Computed values

compound; space group; case; functional; volume [Å³/atom]; lab value
ZrGa; I41/amd; -; r2SCAN; 19; volume 19.20 Å³/atom (diffraction)
Sc6Fe8Ga2B32O; Cm; no spin; r2SCAN; 9; -
Mg2Ga; P-62c; -; r2SCAN; 20; volume 20.15 Å³/atom (diffraction)
ordered Mg0.2Hg0.8Se; I-4m2; -; r²SCAN+rVV10; 28; -
Al31Bi; Pm-3m; -; r2SCAN; 17; -
Zr10Si3Sb3F; P-62m; no spin; r2SCAN; 20; -
Ta5Ge3; I4/mcm; -; PBEsol; 16; -
Ag16BiCu8P7S32; I-4; -; r²SCANh; 20; -
AsTe7S16; R-3m; -; HSE06+D3; 23; -
ThWSi2; Pnma; -; LDA; 18; -
GdPdZn; P-62m; -; r²SCAN+rVV10; 20; -
LiMgAu; P3m1; -; r2SCAN; 17; -
ScCoSi; P4/nmm; -; r2SCAN; 15; -
HfCuSi2; P4/nmm; -; PBEsol; 15; -
Cu3SbSe4; I-42m; -; r²SCAN+rVV10; 22; volume 22.59 Å³/atom (diffraction)
Cu3AlS4; P-43m; -; r2SCAN; 18; -
Sc31CrAg32; Im-3m; -; PBEsol; 19; -
V15Si8O52(AsO4); R3; -; r2SCAN; 13; -
Cu2CdGeTe2Se2; C2; -; r2SCAN; 26; -
BaAg3Zn2; Cmcm; -; r²SCAN+rVV10; 21; -
ZnGa2GeN4; Pmn21; -; r2SCAN; 11; -
Ba(N3)2; P21/m; -; r2SCAN; 16; -
ordered Ge0.3125Si0.6875; P1; -; r²SCANh; 21; -
ZnHfN2; P3m1; -; r2SCAN; 12; -